Simulation summary

| compound | symmetry | system | functional | remark | result | experiment |
|---|---|---|---|---|---|---|
| Ca2AgAu3Ge2S8 | P2 | - | sX-LDA | - | theoretical band gap 1.60 eV | - |
| CaHSBr | P6_3mc | Se atom occupying a Br lattice site (SeBr), on 1 of 18 sublattice sites | HSE | - | energy of substitution 2.61 eV | - |
| CaVGe3 | P63/mmc | (10-10) surface, 5.3 Å film | HISS | - | electron work function 4.06 eV | - |
| PdTeSe(0 1 0) slab | P2_1/m | slab thickness = 5.9 Å | r²SCAN | - | DOS near E_F (about ±0.2 eV) 0.435 states/eV per atom | - |
| Sn2Si5C6Ge | R3m | B atom occupying a C lattice site (BC) (site 6 of 6), 16.7% B-doped | DFT-LDA | - | DOS near E_F (about ±0.4 eV) 0.131 states/eV per atom | - |
| TiMnTe4 | P-3m1 | - | r2SCAN+rVV10 | - | a 3.834 angstrom; unit cell dimension c 12.78 angstrom | - |
| Ag3Ni2PtO6 | C2/m | - | r²SCAN | - | smallest interatomic separation 2.001 angstrom | - |
| Sn6Ta6La | P6/mmm | neutral Sn monovacancy (VSn) (site 3 of 3), 26-atom supercell, referenced to the pure elements | r2SCAN+SOC | - | E_form 3.59 eV | - |
| Sc4Pd2AgIn | R-3m | neutral Sc-on-In antisite, 32-atom cell | HISS | doubtful: the average over energy may be far from the value at the Fermi level itself, and can even change the other way | DOS near E_F (about ±0.4 eV) 0.483 states/eV per atom | - |
| NiCo2Mo(1 0 0) slab | I-4m2 | slab thickness = 7.1 Å | optB86b-vdW | - | electron work function 4.84 eV | - |
| ZnCd3Mg2Te6 | P-4m2 | - | r²SCAN | - | theoretical largest spacing between adjacent energy levels near the Fermi level 1.749 eV; theoretical ε(lowest unoccupied) − ε(highest occupied) 1.749 eV | - |
| monoclinic Ag2CO3 | - | Lu atom occupying an Ag lattice site (LuAg), 12.5% Lu-doped | HSE | - | theoretical largest spacing between adjacent energy levels near the Fermi level 1.404 eV; theoretical ε(lowest unoccupied) − ε(highest occupied) 1.404 eV | Ag2CO3 (P21/m): optical gap 2.36 eV (from a Tauc plot for an indirect gap, at an unstated temperature, by diffuse reflectance, on a powder) |
| PtSn2Se6 | P-31m | neutral F at an interstitial site (F_i), 27-atom supercell | HSE | - | theoretical largest spacing between adjacent energy levels near the Fermi level 0.847 eV; theoretical ε(lowest unoccupied) − ε(highest occupied) 0.000 eV | - |
| Bi2Pd5Sr(0 0 1) slab | Immm | slab thickness = 11.5 Å | HSE | - | theoretical band gap 0.00 eV | - |
| Pd9Nb2Y | P4/mmm | - | AM05 | - | DOS near E_F (about ±0.4 eV) 0.924 states/eV per atom | - |
| Zn2Hg2STe3 | Cm | Cd atom occupying a Zn lattice site (CdZn) (next to 4 Te), on 1 of 8 sublattice sites | SG4 | doubtful: it includes the strain energy of another functional's geometry | energy of substitution 0.19 eV | - |